DFT-LDA run on NaLiSi4N6 [Cm] finished: electron band mass = 0.49 mₑ
vdW-DF-C09 run on SiV2MoO10 [P-4], two-dimensional structure, 1L finished: E_f = -2.24 eV/atom
DFT (PBEsol) run on CaMgF4 [P4/mmm], silver atom occupying a calcium lattice site (AgCa), 1 of 4 replaced finished: total magnetization of the cell = 1 μ_B, largest local magnetic moment (spin contribution) = 0.558 μ_B
PBE+D3(BJ) run on CdI2-type HfSe2 finished: volume = 24.3 Å³/atom
DFT (PBEsol) run on Si2CGe [Pmn21], (1 1 0) surface, t_film = 9.2 Å finished: surface energy = 1.46 J m⁻²
DFT (PBEsol) run on Se [P3121], neutral interstitial copper (Cu_i), periodic cell with 27 atoms finished: computed largest Eg near the Fermi energy = 0.222 eV, computed energy of the lowest unoccupied state relative to the highest occupied state = 0.000 eV; vs expt.: undoped Se (hexagonal selenium, P3121): band gap = 1.8 eV (quoted experimental value)
DFT (PBEsol) run on InAlGa2O6 [Cm] finished: a = 11.45 Å, unit-cell edge length b = 3.061 Å, lattice parameter c = 6.375 Å
MACE-MPA-0 (machine-learned potential) run on Ni [Fm-3m], Cd substituting for Ni, 1 in 27 finished: ΔE_sub = 0.96 eV
DFT (PBEsol) run on Mn3FeTe4 [P-3m1] finished: volume = 19.8 Å³/atom
HSE06 hybrid DFT run on MnFe5Se6 [P-3m1] finished: largest local magnetic moment (spin contribution) = 4.117 μ_B
PBE+D3(BJ) run on AlBNSb [P-6m2] finished: a = 3.477 Å, lattice parameter c = 6.752 Å, mass per unit volume = 4.077 g/cm^3, average nearest-neighbor distance = 2.007 Å, Sb–neighbour distance averaged over the 3 closest atoms = 2.007 Å
DFT (PBE) run on In3Sn2 [C2/m], (1 1 0) surface, t_film = 9.2 Å finished: density of states within about 0.2 eV of the Fermi energy = 0.411 states/eV per atom